hybrid DFT (HSE06) gives orthorhombic La3BiO7 (Cmcm, #63) a calculated direct gap Eg^dir of 3.12 eV.

hybrid DFT (HSE06) gives triclinic Ga2OF4 (P-1, #2) a calculated direct gap Eg^dir of 5.28 eV.

hybrid DFT (HSE06) predicts that triclinic Li2MgSc4Ge2Si6O24 (P-1, #2) has a calculated direct gap Eg^dir of 6.26 eV.

r²SCANh gives monoclinic La3N2F3 (C2/m, #12) a calculated direct gap Eg^dir of 2.05 eV, a bandgap calculated with spin–orbit coupling (SOC) of 1.98 eV, a theoretical density of 5.54 g/cm^3 and an E_compound − E_competing phases of 117 meV atom⁻¹.

hybrid DFT (HSE06) predicts that 3R-MoS2 has a calculated direct gap Eg^dir of 2.14 eV.

hybrid DFT (HSE06) gives ScAlO3 (R3m) a calculated direct gap Eg^dir of 6.28 eV.

hybrid DFT (HSE06) predicts that hexagonal RbSnSb (P6_3mc, #186) has a calculated direct gap Eg^dir of 0.66 eV, a theoretical density of 4.62 g/cm^3 and an E_compound − E_competing phases of -25 meV atom⁻¹.

hybrid DFT (HSE06) gives tetragonal AuAlS2 (I-42d, #122) a calculated direct gap Eg^dir of 1.91 eV and a bandgap calculated with spin–orbit coupling (SOC) of 1.77 eV.

DFT (r2SCAN) gives hexagonal LaAuO2 (P6_3/mmc, #194) a calculated direct gap Eg^dir of 2.96 eV.

PBE0 predicts that cubic SrAcGaTiO6 (F-43m, #216) has a calculated direct gap Eg^dir of 5.65 eV, a bandgap calculated with spin–orbit coupling (SOC) of 5.62 eV, a theoretical density of 7.31 g/cm^3 and an E_compound − E_competing phases of 7 meV atom⁻¹.

r²SCAN+U predicts that orthorhombic CoSnTa2O8 (Cmmm, #65) has a calculated direct gap Eg^dir of 2.46 eV and a bandgap calculated with spin–orbit coupling (SOC) of 2.40 eV.

hybrid DFT (HSE06) gives tetragonal LaSmO2Te (I4mm, #107) (remark: 4f levels left out) a calculated direct gap Eg^dir of 3.01 eV.

r²SCAN+D4 predicts that trigonal GeSe (P3m1, #156) has a calculated direct gap Eg^dir of 1.23 eV. Experiment gives GeSe (orthorhombic layered, Pnma) a smallest direct gap of 1.21 eV (300 K, photoreflectance).

hybrid DFT (HSE06) predicts that monoclinic LuBi3O6 (P2/c, #13) has a calculated direct gap Eg^dir of 2.42 eV.

DFT (r2SCAN) predicts that orthorhombic NaP3 (C222_1, #20) has a calculated direct gap Eg^dir of 1.58 eV.

hybrid DFT (HSE06) gives BaZn(CO3)F2 (P63/m) a calculated direct gap Eg^dir of 7.11 eV, a theoretical density of 4.88 g/cm^3 and an E_compound − E_competing phases of 6 meV atom⁻¹.

hybrid DFT (HSE06) predicts that triclinic Si3As4O12 (P1, #1) has a calculated direct gap Eg^dir of 5.09 eV and a bandgap calculated with spin–orbit coupling (SOC) of 4.99 eV.

hybrid DFT (HSE06) predicts that rhombohedral BiNOF6 (R3, #146) has a calculated direct gap Eg^dir of 4.67 eV.

hybrid DFT (HSE06) gives tetragonal Ba3PdO4 (I4/mmm, #139) a calculated direct gap Eg^dir of 3.69 eV and a bandgap calculated with spin–orbit coupling (SOC) of 3.67 eV.

hybrid DFT (HSE06) predicts that K2Cu3S2F (R-3m) has a calculated direct gap Eg^dir of 2.41 eV.

hybrid DFT (HSE06) predicts that orthorhombic NiPSe (Pbcn, #60) has a calculated direct gap Eg^dir of 1.60 eV.

hybrid DFT (HSE06) predicts that rhombohedral ZnGe4Se5 (R3m, #160) has a calculated direct gap Eg^dir of 1.39 eV and a bandgap calculated with spin–orbit coupling (SOC) of 0.89 eV.

hybrid DFT (HSE06) predicts that tetragonal Cu2AlBSe4 (I-4, #82) has a calculated direct gap Eg^dir of 2.64 eV.

hybrid DFT (HSE06) predicts that tetragonal RbAgSe2 (P4/mbm, #127) has a calculated direct gap Eg^dir of 1.63 eV.